DFT results

We ran r²SCAN on a (105)-oriented surface of TbFe2Ge2 (No. 139) and found that its surface energy σ is 1.5 J/m2.
When alpha-MnSe (Fm-3m) is calculated with r²SCAN, the ΔE$_f$ is -0.9 eV/atom. Measurements on it find a formation enthalpy of -156 kJ/mol (give or take 0.054, at 298 K, by Knudsen effusion).
We ran r2SCAN+rVV10 on a (0 1 $\bar{2}$)-oriented surface of Bi$_3$VO$_7$ (bismuth vanadium oxide) (#2) (remark: perhaps lowered by a distortion) and found that its surface energy σ is 0.7 J/m2.
When a (1 0 0)-oriented surface of La$_6$ZnSi$_2$ (lanthanum zinc silicide) (#40) is calculated with r²SCAN, the surface energy σ is 0.8 J/m2.
We ran r²SCAN on Pd6GaAl (P4/mmm) and found that its mean atomic volume is 15 Å³/atom.
When a (0 1 3)-oriented surface of BaTm$_2$NiO$_5$ (barium thulium nickel oxide) (#71) is calculated with r2SCAN+U, the surface energy σ is 1.2 J/m2.
We ran r²SCAN on KSc3Se4 (R-3m) and found that its mean atomic volume is 23 Å³/atom.
When a (0 1 0)-oriented surface of β-gallium sesquiselenide is calculated with r2SCAN+rVV10, the ionization energy is 5.6 eV.